formula & space group & system & method & remark & result & experiment \\
\hline
Au4Ag & C2/m & +1.5% uniaxial strain along [010] & DFT-PBEsol & - & near-Fermi-level density of states (DOS, window half-width ≈ 0.2 eV) 0.269 states/eV per atom; energy relative to the unstrained structure 0.646 meV atom⁻¹; tension-positive uniaxial stress 0.876 GPa & - \\
orthorhombic bismuth orthoniobate & Cmmm & - & DFT-PBE & - & mh* (harmonic average over directions) 0.378 mₑ & - \\
rock-salt gallium(III) nitride & Fm-3m & +1.6% uniaxial strain along [111] & DFT-PBE & doubtful: the gap is so narrow that the bands may be inverted & mh* (harmonic average over directions) 0.652 mₑ & unstrained GaN (hexagonal, P63mc): hole mass 0.8 m_e (300 K) \\
NbWTi2O8 & Cm & +1% biaxial strain in the (001) plane & DFT-PBEsol & - & near-Fermi-level density of states (DOS, window half-width ≈ 0.4 eV) 0.245 states/eV per atom; energy relative to the unstrained structure 2.948 meV atom⁻¹; mean biaxial stress (tension positive) 3.923 GPa & - \\
Li2LuInO4 & I-4m2 & - & DFT-r2SCAN & - & K0 102 GPa & - \\
tetragonal AlCo2Ti & P4/mmm & -1.5% uniaxial strain along [001] & DFT (LDA) & - & near-Fermi-level density of states (DOS, window half-width ≈ 0.2 eV) 0.811 states/eV per atom; mean Fermi speed 2.645 10⁵ m/s; spin polarization ratio near the Fermi energy 0.23 %; maximum site-projected spin moment 0.149 μ_B; energy relative to the unstrained structure 1.780 meV atom⁻¹; tension-positive uniaxial stress -3.126 GPa & unstrained AlCo2Ti (Fm-3m): ordered moment 0.35 μB (for Co) \\
GeSiO4 & I41md & - & rigid-ion Morse (force field) & - & atomic volume 8.9 Å³/atom & - \\
orthorhombic ordered SrZr0.25Ti0.75O3 & Pmmm & - & DFT-r2SCAN & - & electron effective mass m* 0.68 mₑ & - \\
monoclinic AlAs7In6 & Cm & +0.8% uniaxial strain along [100] & MACE-MPA-0 (machine-learned potential) & - & energy relative to the unstrained structure 0.221 meV atom⁻¹; tension-positive uniaxial stress 0.308 GPa & - \\
HfTiSi2 & Pmn21 & -1% uniaxial strain along [100] & DFT-PBEsol & - & near-Fermi-level density of states (DOS, window half-width ≈ 0.2 eV) 0.278 states/eV per atom; energy relative to the unstrained structure 1.142 meV atom⁻¹; tension-positive uniaxial stress -2.100 GPa & - \\
monoclinic ordered NiSi0.25Ge0.75 & Pm & -1.6% biaxial strain in the (100) plane & DFT-r2SCAN & - & unit cell dimension a 5.367 angstrom; cell parameter along the b axis 3.342 angstrom; length of lattice vector c 5.670 angstrom; mass density 7.849 g cm⁻³; avg. NN distance rNN 2.305 angstrom; minimum first-shell distance around Si 2.255 angstrom & - \\
2H-barium cobaltate & - & - & DFT-PBEsol & - & magnetization M 0.20 μB per atom & - \\
rhombohedral CdPbTe2 & R-3m & +2.4% uniaxial strain along [0001], other dimensions held & DFT-r2SCAN & - & avg. NN distance rNN 3.134 angstrom; minimum first-shell distance around Te 3.086 angstrom; longest center-to-vertex distance in the Te coordination polyhedron 3.278 angstrom & - \\
Ca2LaGeP & P4mm & - & SevenNet-0 (machine-learned potential) & doubtful: it relaxed to a cell whose proportions differ from the given one's by over 8% & C44 2.17 GPa; Poisson's ratio (Voigt–Reuss–Hill average) 0.390 & - \\
Fe2InP & P21 & - & DFT-PBEsol & - & unit cell dimension a 4.538 angstrom; cell parameter along the b axis 4.701 angstrom; length of lattice vector c 5.093 angstrom; mass density 7.894 g cm⁻³; avg. NN distance rNN 2.273 angstrom; lattice parameter β (conventional cell) 94.59 degrees & - \\
trigonal CGePb2 & P3m1 & - & DFT-PBEsol & - & lowest optical-branch frequency at the BZ center (negative for an imaginary mode) 28.42 cm^-1 & - \\